Calculations on Be2 Mg1 Te3 (space group Cc) with G0W0 from r²SCAN yield a computed electronic energy gap Eg in the G0W0 approximation of 3.37 eV. Calculations on Al2 S1 Te2 (space group Pmmn) with G0W0 from r²SCAN yield a computed electronic energy gap Eg in the G0W0 approximation of 3.06 eV. Calculations on C4 Ga4 Ge1 (space group P6_3mc) with G0W0 from r²SCAN yield a computed electronic energy gap Eg in the G0W0 approximation of 1.58 eV. With G0W0 from r²SCAN, we obtain for Bi4 Ge1 Te7 (space group P-3m1) a computed electronic energy gap Eg in the G0W0 approximation of 1.05 eV. Measurements on it find a band gap of 0.22 eV (0 K). With G0W0 from r²SCAN, we obtain for Ge1 Na2 O6 Te1 (space group P-31c) a computed electronic energy gap Eg in the G0W0 approximation of 5.97 eV. With G0W0 from r²SCAN, we obtain for monoclinic SrAl2O4 (atoms: as cut) a computed electronic energy gap Eg in the G0W0 approximation of 7.39 eV. Experiment gives SrAl2O4 (P21) an optical gap of 6.5 eV (onset of fundamental absorption in VUV spectra). Calculations on As2 Hg1 O7 Sr1 (space group P-1) with G0W0 from r²SCAN yield a computed electronic energy gap Eg in the G0W0 approximation of 3.94 eV. Calculations on Al3BN4 (space group Cm) with G0W0 from r²SCAN yield a computed electronic energy gap Eg in the G0W0 approximation of 5.99 eV. With G0W0 from r²SCAN, we obtain for Ag1 F6 Ta1 (space group Fm-3m) a computed electronic energy gap Eg in the G0W0 approximation of 7.53 eV. Calculations on As1 Ga1 Se3 (space group Cmc2_1) with G0W0 from r²SCAN yield a computed electronic energy gap Eg in the G0W0 approximation of 0.85 eV. With G0W0 from r²SCAN, we obtain for Bi5 La1 O9 (space group Cm) a computed electronic energy gap Eg in the G0W0 approximation of 2.21 eV. With G0W0 from r²SCAN, we obtain for Al2Te3 (space group Pmmn) a computed electronic energy gap Eg in the G0W0 approximation of 1.73 eV. Experimentally, Al2Te3 (hexagonal, P63mc) has a band gap of 2.3 eV. With G0W0 from r²SCAN, we obtain for monoclinic GaTe (space group C2/m) a computed electronic energy gap Eg in the G0W0 approximation of 1.93 eV. When it is measured, the band gap is 1.8 eV (layered, 0 K). With G0W0 from r²SCAN, we obtain for Hg1 I2 O2 Pb2 (space group C2/m) a computed electronic energy gap Eg in the G0W0 approximation of 3.00 eV. Calculations on Cs2 O6 S2 (space group P6_3mc) with G0W0 from r²SCAN yield a computed electronic energy gap Eg in the G0W0 approximation of 8.74 eV. Calculations on Li3 O4 V1 (space group Pmn2_1) with G0W0 from r²SCAN yield a computed electronic energy gap Eg in the G0W0 approximation of 6.99 eV. When it is measured, the optical gap is 3.87 eV (single crystal, UV-visible transmission edge). With G0W0 from r²SCAN, we obtain for cubic CdSe (space group F-43m) a computed electronic energy gap Eg in the G0W0 approximation of 1.73 eV. Experimentally, it has a band gap of 1.7 eV (zincblende, 300 K). Calculations on Na2 O7 W2 (space group Cmc2_1) with G0W0 from r²SCAN yield a computed electronic energy gap Eg in the G0W0 approximation of 3.98 eV. Calculations on Mg3 Te4 Zn1 (space group I-42m) with G0W0 from r²SCAN yield a computed electronic energy gap Eg in the G0W0 approximation of 3.67 eV. With G0W0 from r²SCAN, we obtain for O7 P2 Tl4 (space group P-3m1) a computed electronic energy gap Eg in the G0W0 approximation of 4.53 eV. Calculations on Bi3 O2 S3 (space group I4/mmm) with G0W0 from r²SCAN yield a computed electronic energy gap Eg in the G0W0 approximation of 0.99 eV. With G0W0 from r²SCAN, we obtain for CaSnO3 (space group Pnma) a computed electronic energy gap Eg in the G0W0 approximation of 4.78 eV. As measured, it has an optical gap of 4.44 eV (perovskite). With G0W0 from r²SCAN, we obtain for half-Heusler ScNiBi (space group F-43m) a computed electronic energy gap Eg in the G0W0 approximation of 0.52 eV. Calculations on Be1 N4 Si2 Zn1 (space group Pc) with G0W0 from r²SCAN yield a computed electronic energy gap Eg in the G0W0 approximation of 6.60 eV. With G0W0 from r²SCAN, we obtain for melilite-type Ca2ZnGe2O7 a computed electronic energy gap Eg in the G0W0 approximation of 5.97 eV. With G0W0 from r²SCAN, we obtain for I1 In1 (space group Cmcm) a computed electronic energy gap Eg in the G0W0 approximation of 2.11 eV. With G0W0 from r²SCAN, we obtain for K2 Sn1 Te3 (space group Cmce) a computed electronic energy gap Eg in the G0W0 approximation of 1.95 eV. With G0W0 from r²SCAN, we obtain for Cs2 F5 Ho1 (space group Pnma) (remark: 4f levels left out) a computed electronic energy gap Eg in the G0W0 approximation of 10.64 eV. With G0W0 from r²SCAN, we obtain for Be2 Cd1 S3 (space group Fdd2) a computed electronic energy gap Eg in the G0W0 approximation of 4.57 eV. With G0W0 from r²SCAN, we obtain for Sb1 Se2 (space group C2/m) a computed electronic energy gap Eg in the G0W0 approximation of 1.02 eV. Calculations on Ba1 Ga1 H5 (space group Pmn2_1) with G0W0 from r²SCAN yield a computed electronic energy gap Eg in the G0W0 approximation of 5.31 eV. Calculations on thortveitite-type Lu2Si2O7 with G0W0 from r²SCAN yield a computed electronic energy gap Eg in the G0W0 approximation of 7.60 eV. Measurements on it find an optical gap of 7.15 eV (10 K, exciton peak in synchrotron VUV luminescence excitation).